Formula	Symmetry	System	Theory	Remark	Result	expt.
YIr$_2$Sn	#139	-	HSE06	-	incompressibility 178 GPa	-
L12 VPd$_3$	-	-	r2SCAN	-	lowest Γ-point phonon frequency excluding acoustic modes (imaginary reported as negative) 136.7 cm^-1	-
Ba2Ag2SeTeF2	P4mm	-1.5% biaxial strain in the (100) plane	HSE06	-	lattice constant c 9.527 Å; mass density 6.497 g/cm³; mean nearest-neighbour distance 2.719 Å; shortest Ba nearest-neighbour distance 2.620 Å; maximum first-shell bond length around barium 2.686 Å; out-of-plane strain normal to (100) 1.042 %	-
K2ThBr6	P-31m	-2% uniaxial strain along [11-20]	HSE06+D3(BJ)	doubtful: the k-points may have missed a band edge, or a crossing of bands	theoretical electronic band gap 5.57 eV	-
BaInAu$_2$Zn	#119	-	HSE06	-	enthalpy of formation -0.52 eV atom⁻¹	-
monoclinic InGaAl2N4	Cm	-	PBEsol	without LO-TO splitting	ω$_{max}$(Γ) 735 cm^-1	-
Ti$_4$Ta$_4$SiGe$_3$	#38	-	r2SCAN	-	mean atomic volume 16.9 Å3/atom	-
face-centered cubic Pt	-	uniaxial strain ∥ [001]: +2%	r2SCAN	-	bulk resistivity × MFP, basal plane 3.623 10⁻¹⁶ Ω m²; (ρλ)_c 3.680 10⁻¹⁶ Ω m²; strain energy per atom 2.588 meV atom⁻¹; uniaxial stress (tension positive) 2.912 GPa	-
LaInO$_3$	#194	-	MACE-MPA-0 (machine-learned potential)	-	mean atomic volume 16.1 Å3/atom	LaInO3 (Pnma): volume 13.97 Å³/atom (295 K, diffraction)
KAg2VO4	I-42m	-	PBEsol	-	directionally averaged hole effective mass (harmonic mean) 0.963 m_e	-
ZnSe	P3m1	on the lattice of ZnS	TM	-	theoretical direct band gap 2.187 eV	unstrained ZnSe (zincblende, F-43m): band gap 2.7 eV (298 K)
TiSi$_4$C$_5$	#82	(001)-plane biaxial strain: +1.2%	PBEsol	-	static dielectric constant ε$_0$ 14.4	-
KNO$_3$	#155	-	SevenNet-0 (machine-learned potential)	without LO-TO splitting	ω$_{max}$(Γ) 1326 cm^-1	-
Hf$_3$N$_4$	#166	-	r²SCAN+SOC	-	theoretical direct band gap 1.826 eV	Hf3N4 (I-43d): band gap 1.8 eV (at an unstated temperature, by x-ray absorption and emission)
Zn3Se2Te	Pmm2	-	rVV10	-	theoretical direct band gap 0.757 eV	-
Na$_2$MnSnI$_6$	#146	-	PBEsol	-	lowest Γ-point phonon frequency excluding acoustic modes (imaginary reported as negative) 35.83 cm^-1	-
ScBi$_2$SbS$_6$	#1	uniaxial strain ∥ [001]: -1.2%	HSE06	-	theoretical direct band gap 2.498 eV	-
Rb$_2$HfCl$_6$	#164	-	HSE06	-	theoretical direct band gap 5.429 eV	-
NaBa2SbO	P4/mmm	-	MACE-MPA-0+D3(BJ) (machine-learned potential)	-	lowest Γ-point phonon frequency excluding acoustic modes (imaginary reported as negative) 40.41 cm^-1	-
wurtzite BeO	-	(10$\bar{1}$0)-plane biaxial strain: -2%	PBEsol	-	mean atomic volume 6.7 Å3/atom	unstrained BeO (P63mc): volume 6.90 Å³/atom (diffraction)
LaPdAs	F-43m	-	PBEsol	-	mean atomic volume 23.2 Å3/atom	-
Ba$_2$Zn$_2$AsSbF$_2$	#99	-	r2SCAN	-	a-axis lattice constant 4.336 Å; lattice constant c 9.710 Å; mass density 5.824 g/cm³; mean nearest-neighbour distance 2.642 Å; shortest F nearest-neighbour distance 2.635 Å; maximum first-shell bond length around fluorine 2.654 Å	-
CoIr3Sb4TeSe3	R3	-	PBEsol	-	transverse elastic wave velocity in the polycrystal 2.801 km/s; θ$_D$^el 342.0 K	-
PbFCl-type BaHCl	-	-	PBEsol	-	static dielectric constant ε$_0$ 8.9	-
BeAuVO$_4$	#82	-	LDA+U	-	theoretical electronic band gap 0.97 eV	-
Ga$_4$N$_2$PAs	#160	-	HSE06	-	mean atomic volume 16.2 Å3/atom	-
zincblende MgSe	#216	-	PBEsol on HSE06 bands + SOC	-	electron mobility averaged over all directions at 300 K 311.6 cm²/(V s); mean μ$_e$ in the strained plane at 300 K 311.6 cm²/(V s); electron mobility perpendicular to the strained plane at 300 K 311.6 cm²/(V s)	-
Rb$_2$AgInI$_4$	#10	-	AM05	-	conduction-band effective mass 0.46 m_e	-
TiCo$_2$Al$_2$	#139	under an applied pressure of 6 GPa	LDA	-	mean atomic volume 12.1 Å3/atom	-
ZrW$_2$Si$_6$	#21	-	r2SCAN	-	mean atomic volume 14.3 Å3/atom	-
Hf$_2$ZnN	#166	-	PBEsol	-	density of states within about 0.2 eV of the Fermi energy 0.425 states/eV per atom; average v$_F$ 4.317 10⁵ m/s	-
AgCdInSe$_3$	#8	-	r2SCAN	without LO-TO splitting	ω$_{max}$(Γ) 221 cm^-1	-